Computed values

## Ca3Ir (Pnma, no. 62)
r2SCAN results
modulus of rigidity (G): 20 GPa
elastic modulus: 51 GPa

## MgV2Ru3 (P4/mmm, no. 123)
r2SCAN+rVV10 results
modulus of rigidity (G): 114 GPa
elastic modulus: 288 GPa

## niobium(III) nitride (Fm-3m, no. 225)
r2SCAN results
modulus of rigidity (G): 134 GPa
elastic modulus: 353 GPa
observed: shear modulus = 165 GPa (Voigt average of elastic constants measured by neutron scattering), Young's modulus = 360 GPa (cubic, 298 K)

## orthorhombic divanadium pentoxide (Pmmn, no. 59)
r2SCAN+U results
modulus of rigidity (G): 35 GPa
elastic modulus: 88 GPa

## La6UO12 (R-3, no. 148)
r2SCAN+rVV10 results
modulus of rigidity (G): 54 GPa
elastic modulus: 142 GPa

## Zr3NbO (Pm-3m, no. 221)
r2SCAN results
modulus of rigidity (G): 65 GPa
elastic modulus: 170 GPa

## RbYMnWO6 (P21, no. 4)
r2SCAN+U results
modulus of rigidity (G): 36 GPa
elastic modulus: 92 GPa

## BaAuSn3 (I4mm, no. 107)
LDA results
modulus of rigidity (G): 24 GPa
elastic modulus: 63 GPa

## TlSn2Se3 (Immm, no. 71)
r2SCAN+rVV10 results
modulus of rigidity (G): 17 GPa
elastic modulus: 47 GPa

## Cu3VSe2S2 (Cmm2, no. 35)
r2SCAN results
modulus of rigidity (G): 26 GPa
elastic modulus: 65 GPa

## Ni4Al (I4/m, no. 87)
r2SCAN+rVV10 results
modulus of rigidity (G): 89 GPa
elastic modulus: 233 GPa

## TlI7 (P-1)
r2SCAN+rVV10 results
modulus of rigidity (G): 5 GPa
elastic modulus: 12 GPa

## CaGa2I6 (R3)
r2SCAN+rVV10 results
modulus of rigidity (G): 7 GPa
elastic modulus: 17 GPa

## high-temperature trivanadium pentoxide
r2SCAN results
modulus of rigidity (G): 85 GPa
elastic modulus: 227 GPa

## CaY3 (P63/mmc)
r2SCAN results
modulus of rigidity (G): 24 GPa
elastic modulus: 57 GPa

## lithium trichlorostannate (R3c, no. 161)
r2SCAN+rVV10 results
modulus of rigidity (G): 7 GPa
elastic modulus: 19 GPa